Calculated properties

[LDA] ordered Mg₀.₈Hg₀.₂O [Immm]: θ_D from elastic constants = 548.6 K
[MACE-MPA-0 (machine-learned potential)] SrTiO3 [Amm2]: cell volume per atom = 12 Å³ per atom; vs lab value: SrTiO3 (Pm-3m): volume 11.85 Å³/atom (diffraction)
[AM05] Au2Cl3 [R-3c]: computed band gap = 0.0 eV
[MACE-MPA-0 (machine-learned potential)] NaFeSn₂O₆ [C2/c], +0.8% biaxial strain in the (001) plane (remark: not the ground state): cell volume per atom = 14 Å³ per atom
[GGA-PBEsol] HfNb₃N₄ [R3̄m]: cell volume per atom = 11 Å³ per atom
[WC] GaAs (gallium arsenide), -3% uniaxial strain along [001], other dimensions held (remark: without LO-TO splitting): highest optical phonon frequency at Γ = 274 cm-1; vs lab value: unstrained GaAs (F-43m): highest zone-centre phonon 269.1 cm⁻¹ (polycrystal, 295 K, micro-Raman)
[r²SCAN] Hf₆TaC₄N₃ [R3m]: electronic density of states near the Fermi level (within about 0.4 eV) = 0.198 states/eV per atom
[GGA-PBE] ordered In₀.₂₅Ga₀.₇₅As₀.₅Sb₀.₅ [Amm2]: cell volume per atom = 28 Å³ per atom